Computed values

Ac2 N6 P2 Ti1 (R-3m, No. 166); r2SCAN; electron density of states mass: 1.4 m_e; effective density of conduction states at 300 K: 4.3e+19 per cm³; distance to the next conduction band: 0.07 eV; hole mass: 0.68 m_e; hole density of states mass: 0.75 m_e; effective density of valence states at 300 K: 1.6e+19 per cm³
Al1 Ir1 V6 (Pm-3, No. 200); r2SCAN; plasma frequency: 3.00 eV; rms Fermi velocity: 2.30 ×10⁵ m/s; resistivity times mean free path: 14.3 ×10⁻¹⁶ Ω m²
LaNiIn4 (Pmma); r2SCAN; volume: 23.1 Å³/atom; vs measured: LaNiIn4 (Cmcm): volume = 22.78 Å³/atom (diffraction)
Au1 Ge1 Sc1 (F-43m, No. 216); r2SCAN; volume: 20.2 Å³/atom; vs measured: Au1 Ge1 Sc1 (P63mc): volume = 18.34 Å³/atom (diffraction)
As1 Cl1 F3 Tl1 (P-1, No. 2); r2SCAN; electron density of states mass: 0.98 m_e; effective density of conduction states at 300 K: 2.4e+19 per cm³; distance to the next conduction band: 0.38 eV; hole mass: 3.7 m_e; hole density of states mass: 5.2 m_e; effective density of valence states at 300 K: 2.9e+20 per cm³
Sr2Cr2O7 (P-1); r2SCAN+U; electrons per atom (filled shells, Cr 3d): 3.9; band centre from the valence band top (filled shells, Cr 3d): -4.86 eV; electrons per atom (filled shells, O 2p): 4.9; band centre from the valence band top (filled shells, O 2p): -3.95 eV
Ga1 Mg2 Pt1 (P6_3/mmc, No. 194); r2SCAN; reflectance (450 nm): 52 %; reflectance (550 nm): 54 %; reflectance (633 nm): 52 %; reflectance (650 nm): 52 %
Ga1 O5 Os1 Sr1 (C2/c, No. 15); r2SCAN; electron mass (along c): 0.64 m_e; electron mass (normal to the bc plane): 9.1 m_e; electron mass (along b): 12 m_e
Zr3Al2 (P4/mbm); r2SCAN; nearest neighbours (Al–Al): 2.61 Å; nearest neighbours (Zr–Al): 2.81 Å
Cl8 Ga3 Rb1 (C2/m, No. 12); r2SCAN+rVV10 shifted to the HSE06 gap; refractive index at 589 nm (along b): 1.73; refractive index at 589 nm (at 28° from a): 1.73; refractive index at 589 nm (at 32° from c): 1.77
Fe1 Ge1 Rh1 Ti1 (F-43m, No. 216); r2SCAN; colour CIELAB (L*): 74; colour CIELAB (a*): 3; colour CIELAB (b*): -7; colour CIELAB (C*): 8
Ga2 Sc1 (Imma, No. 74); r2SCAN; quadrupole coupling size (Ga): 18.9 MHz; highest NQR line (Ga): 9.45 MHz
Ac2 Ir1 K2 O7 (R-3c, No. 167); r2SCAN shifted to the HSE06 gap; refractive index at 589 nm (across c): 2.88; refractive index at 589 nm (along c): 2.44
Fe4Rh (I4/mmm); r2SCAN; interband ε2 (3 eV): 19; interband ε2 (5 eV): 6.4
Rh1 Sc3 Te2 Zr3 (P-62m, No. 189); r2SCAN; absorption of a small sphere in water (400 to 700 nm): 16 μm²/μm³; absorption of a small sphere in water (700 to 1350 nm): 4.3 μm²/μm³
scandium tellurate (P4_2/mnm, No. 136); r2SCAN shifted to the HSE06 gap; refractive index at long wavelengths: 1.95; electronic permittivity: 3.79; refractive index at 589 nm: 1.98; birefringence at long wavelengths: 0.099; birefringence at 589 nm: 0.103; Abbe number: 41
Ba2 O3 Zn1 (C2/c, No. 15); r2SCAN; formation energy: -2.41 eV/atom
Mg1 O5 V2 (Cmcm, No. 63); r2SCAN+U; hole mass (along a): 3.9 m_e
KNi2(SeO4)2(OH)·H2O (Cm, No. 8); r2SCAN+U; formation energy: -1.20 eV/atom
Au1 Sc1 Sr1 Te3 (Cmcm, No. 63); r2SCAN+rVV10; electron mass (along a): 0.36 m_e; electron mass (along b): 2.6 m_e; electron mass (along c): 3.1 m_e
Al3 C3 Hf2 Nb4 (C2/c, No. 15); r2SCAN; calculated band gap: 0.00 eV
YNiAs (P63/mmc); r2SCAN; nearest neighbours (Ni–As): 2.33 Å; nearest neighbours (Y–Ni): 2.96 Å; nearest neighbours (Y–As): 2.99 Å
Eu4 F10 K1 (I4/m, No. 87); r2SCAN; resistivity times mean free path along worst axis: 165 ×10⁻¹⁶ Ω m²; spin polarisation of current: 100 %
Ba1 O6 Sb1 Sr1 Y1 (F-43m, No. 216); r2SCAN; electron density of states mass: 0.40 m_e; effective density of conduction states at 300 K: 6.3e+18 per cm³; distance to the next conduction band: 0.71 eV; hole mass: 2.1 m_e; hole density of states mass: 6.6 m_e; effective density of valence states at 300 K: 4.3e+20 per cm³